| crystal | space group | case | theory | result | experiment |
|---|---|---|---|---|---|
| MnGa2Se4 | I-4 | uniaxial strain ε = -0.5% along [001] | DFT-LDA | computed band gap 0.7 eV | unstrained MnGa2Se4 (I-4): band gap 2.5 eV (single crystal, 298 K, optical absorption edge) |
| W3MoS8 | Imm2 | -2% biaxial strain in the (010) plane | SevenNet-0+D3(BJ) (machine-learned potential) | energy relative to the unstrained cell 13.01 meV/atom; mean in-plane stress, positive in tension -6.195 GPa | - |